Formula & Space group & System & Theory & Remark & Result & observed \\
\hline
SnMgO2(010) surface & #11 & film thickness 5.3 Å & DFT-LDA & - & E_vac − E_CBM 3.35 eV & - \\
TiHfC2 & #166 & neutral titanium-on-hafnium antisite defect (Ti_Hf), simulation box of 28 atoms & r²SCAN & - & DOS near E_F (about ±0.4 eV) 0.140 states/eV per atom & - \\
CdHgSTe & P3m1 & - & GGA-PBEsol & - & lowest optical-branch frequency at the BZ center (negative for an imaginary mode) 24.07 cm-1 & - \\
K3SbS4 & I-43m & - & r²SCAN & - & mass density 2.621 g cm⁻³; average nearest-neighbor distance 2.661 Å; a 7.750 Å; mean bond length at the K site for 4-fold coordination 3.166 Å & - \\
NiCo2Fe(100) surface & #119 & film thickness 3.5 Å & WC & doubtful: it includes the strain energy of another functional's geometry & E_surf 3.15 J m-2 & - \\
gallium(II) sulfide & - & neutral sulfur-on-gallium antisite defect (S_Ga) in a sheet, simulation box of 36 atoms & vdW-DF2 & doubtful & E_vac − E_CBM 6.04 eV & - \\
dicalcium cuprate & #71 & - & GGA-PBEsol & - & V/N 12.3 Å^3/atom & volume 12.56 Å³/atom (diffraction) \\
Cd4S3Se & #38 & - & RPBE & - & calculated bandgap 0.95 eV & - \\